| Compound | Space group | Case | Method | Remark | Result | lab value |
|---|---|---|---|---|---|---|
| tetragonal MoO2 | - | +1.5% biaxial strain in the (110) plane, other dimensions held | TM | - | net moment 0.67 μB per atom | - |
| CuLi7 | Pmmm, no. 47 | - | DFT (PBEsol) | without LO-TO splitting | top optical phonon 390 cm⁻¹ | - |
| ZrBaAs2 | P63/mmc, no. 194 | +0.5% biaxial strain in the (10-10) plane | DFT (PBEsol) | - | volume 25.9 Å³ per atom | - |
| L12 Pd3V | - | +3% uniaxial strain along [001] | DFT (PBEsol) | - | computed band gap 0.00 eV | - |
| PbBa4SeI2 | P2/m, no. 10 | -4.5% biaxial strain in the (001) plane, other dimensions held | DFT (PBEsol) | - | energy relative to the unstrained cell 31.38 meV/atom; mean in-plane stress, positive in tension -2.956 GPa | - |
| RuLa3Mg | Pm-3m, no. 221 | +1% biaxial strain in the (001) plane | PET-MAD-S 1.6 (machine-learned potential) | - | energy relative to the unstrained cell 0.883 meV/atom; mean in-plane stress, positive in tension 0.423 GPa | - |
| NaNCO | Cmcm, no. 63 | - | evGW0+BSE | - | binding energy of the lowest direct exciton 3.381 eV; energy of the lowest bright exciton 7.983 eV; refractive index at 589 nm with excitons 1.530 | - |
| GaAlTeSSe | Pc, no. 7 | - | DFT (PBEsol) | - | volume 28.1 Å³ per atom | - |
| Te2I | C2/m, no. 12 | - | PBEsol+D3 | - | volume 35.7 Å³ per atom | Te2I (Pnma): volume 35.98 Å³/atom (diffraction) |
| Nb3Ru4Ti | I4/mmm | - | DFT (r2SCAN) | - | elastic constant C33 324.1 GPa; elastic constant C44 77.31 GPa; Poisson's ratio (Hill average) 0.348; longitudinal speed of sound in a polycrystal 5.992 km/s; transverse speed of sound in a polycrystal 2.889 km/s; elastic Debye temperature 388.3 K | - |
| CuScO3 | R-3c, no. 167 | - | PBEsol+DMFT | - | largest lasting moment of a d shell in the paramagnet 0.145 μB; largest instantaneous moment of a d shell 0.964 μB; mass enhancement of the quasiparticles 1.382 | - |
| Sn2InCuO6 | R3, no. 146 | +2% uniaxial strain along [11-20] | DFT (PBEsol) | - | volume 12.5 Å³ per atom | - |